DFT results

With MACE-MPA-0 (machine-learned potential), we obtain for Fe1 Ni1 Pt1 (space group Imm2) a softest optical mode frequency at q = 0 (negative if unstable) of 128.3 1/cm.
With PBE+D3(BJ), we obtain for ZrSeTe (space group P-6m2) (on the lattice of WSeTe) a calculated energy gap of 0.00 eV.
Calculations on ordered GaP0.8As0.2 (space group R3m) with PBE (remark: without LO-TO splitting) yield a highest optical phonon frequency at Γ of 368 1/cm.
Calculations on ordered BaZr0.5Ti0.5O3 (space group Amm2) (+3% biaxial strain in the (001) plane, other dimensions held) with rigid-ion Morse (force field) (remark: doubtful) yield an energy difference ΔE with respect to the unstrained lattice of 29.06 meV atom⁻¹ and an average of the two in-plane principal stresses (tension taken as positive) of 10.41 GPa.
With LDA, we obtain for S5 Ta1 V1 (space group I4mm) (at 2 GPa) a volume per atom of 28.9 Å^3/atom.
With GW (G₀W₀@PBE), we obtain for Al3 As2 P1 (space group P3m1) (-1.2% biaxial strain in the (0001) plane) a calculated minimum direct band gap of 2.948 eV.
With GFN1-xTB (tight binding), we obtain for ordered AlSb0.25As0.75 (space group Amm2) a volume per atom of 22.6 Å^3/atom.
Calculations on Te1 Y1 (space group P-6m2) (+1.5% biaxial strain in the (0001) plane) with PBE yield a volume per atom of 30.0 Å^3/atom. In experiments on unstrained Te1 Y1 (Fm-3m), the volume is 28.30 Å³/atom (diffraction).
With PBEsol, we obtain for O6 Sn1 Sr2 Ti1 (space group I4/m) a volume per atom of 12.5 Å^3/atom.
With PBE, we obtain for Co3PdSb8 (space group R-3) a volume per atom of 21.2 Å^3/atom.
With PBEsol, we obtain for K2 Nb1 O6 Sb1 (space group Pmm2) a ΔEf of -2.14 eV atom⁻¹.
Calculations on Ba2 Cu3 Lu1 O6 (space group P4/mmm) (+0.8% uniaxial strain along [001]) with PBE (remark: doubtful) yield a N(E) within ~0.4 eV of EF of 0.262 states/eV per atom.
With PBE+D3(BJ), we obtain for β-CdP2 (space group P43212) a calculated energy gap of 1.47 eV. In experiments on it, the band gap is 2.02 eV (single crystal, 293 K).
Calculations on O2 Sn1 Zn1 (space group P4mm) with r²SCAN+D3(BJ) yield a N(E) within ~0.4 eV of EF of 0.126 states/eV per atom.
Calculations on ordered Ta0.25Nb0.75P (space group C2) (+3% biaxial strain in the (001) plane) with PET-OMat-S (machine-learned potential) yield a volume per atom of 16.8 Å^3/atom.
With PET-OMat-S+D3(BJ) (machine-learned potential), we obtain for S2 Sc2 Se1 (space group P-3m1) a volume per atom of 26.9 Å^3/atom.
With LDA, we obtain for Al1 Bi2 Ni1 O6 (space group R3) a magnetization M of 0.10 μ_B/atom.
With r²SCAN, we obtain for fluorite-type MgH2 a mass per unit volume of 1.670 g cm⁻³, a mean distance to the closest neighbouring atom of 2.041 Å, a cell parameter a of 4.713 Å and a d_min(Mg–any atom) of 2.041 Å. In experiments on MgH2 (P42/mnm), the density is 1.45 g/cm³.
Calculations on RuCoSi4 (space group R-3m) (at 4 GPa) with SevenNet-l3i5 (machine-learned potential) yield a volume per atom of 13.4 Å^3/atom.
With PBE, we obtain for Ge3SiO8 (space group P2) (+1.5% uniaxial strain along [100]) a cell parameter a of 4.374 Å, a unit-cell parameter b of 5.310 Å, a lattice parameter c of 4.743 Å, a mass per unit volume of 5.638 g cm⁻³, a mean distance to the closest neighbouring atom of 1.844 Å and a shortest Si nearest-neighbour distance of 1.800 Å.
Calculations on Ga1 O3 Sc1 (space group R3c) with LDA yield an electron effective mass m* of 0.49 mₑ.
With r²SCAN+D3(BJ), we obtain for Al2 B4 N5 P1 (space group P3m1) a cell parameter a of 2.858 Å, a lattice parameter c of 20.57 Å, a mass per unit volume of 2.261 g cm⁻³, a mean distance to the closest neighbouring atom of 1.660 Å, a shortest Al nearest-neighbour distance of 1.651 Å and a largest Al–ligand distance in the first coordination shell of 1.652 Å.
Calculations on ordered W0.5Mo0.5Te1.25S0.25Se0.5 (space group Cm) (+2.4% biaxial strain in the (100) plane) with optB88-vdW yield a calculated energy gap of 0.38 eV.
With PBE, we obtain for ordered Sn0.2Si0.8C (space group P3m1) a mh* (harmonic average over directions) of 0.609 mₑ.